Computed values

compound, symmetry, case, theory, enthalpy of formation [eV per atom], expt.
Rb2TeSe4, "Cmcm, No. 63", -, r2SCAN+rVV10, -0.7, -
RbHS·H2O, Cmc21, -, rev-vdW-DF2, -0.9, -
Li5V3O8, F222, -, r2SCAN+rVV10, -2.6, -
PtICl, "C2/c, No. 15", -, r2SCAN+D4, -0.3, -
Cu3Gd2Li15, "P4/mmm, No. 123", -, r2SCAN+rVV10, 0.0, -
In6Ge2OsO8, "Fm-3m, No. 225", -, PBE, -1.1, -
CuY2NaS4, "R3m, No. 160", -, r2SCAN, -1.9, -
Al4MgCeC4, "P-3m1, No. 164", -, r2SCAN, -0.3, -
AlHg3Cl4, "P-1, No. 2", -, r2SCAN+D4, -1.1, -
Mn3NaO6, "Cmcm, No. 63", -, r2SCAN+rVV10, -2.1, -
rock-salt LaSe, Fm-3m, -, r2SCAN, -2.3, "formation enthalpy = -2.099 eV/atom (cubic, 298 K)"
Be2Gd2O5, "Cc, No. 9", -, PBE, -3.1, -
CdF, "I4/mmm, No. 139", -, HSE06, -1.6, -
YNaF4, "P3, No. 143", -, r2SCAN0, -4.1, "YNaF4 (alloy, P-6): formation enthalpy = -2311 kJ/mol (298 K, oxide melt solution calorimetry)"
V-phase AlSc2Si2, -, -, r2SCAN, -0.7, -
K2CO3, C2/c, -, r2SCAN, -1.8, "K2CO3 (P21/c): formation enthalpy = -1150.2 kJ/mol, or -1.9868 eV/atom (powder, 298.15 K, solution calorimetry)"
AlO3H3, "P31m, No. 157", -, r2SCAN+rVV10, -1.9, "Al2O3(H2O)3 (gibbsite, P21/c): formation enthalpy = -2586.7 kJ/mol (298 K)"
ordered Mg0.75Zn0.25O, "C2/m, No. 12", -, r2SCANh, -2.6, -
VCl2, Pnnm, -, r2SCAN+rVV10, -1.7, "VCl2 (CdI2 type, P-3m1): formation enthalpy = -110 kcal/mol (298 K)"
SrOHF, "Cm, No. 8", -, r2SCAN+rVV10, -2.8, -
NbTa2CuS6, "P6322, No. 182", no spin, r2SCAN+rVV10, -1.1, -
TiBe4Al, F-43m, -, r2SCAN, -0.1, -
double perovskite ScMn2SbO6, -, -, r2SCAN+rVV10, -2.4, -
CoUSi, "Pnma, No. 62", -, r2SCAN, -0.5, -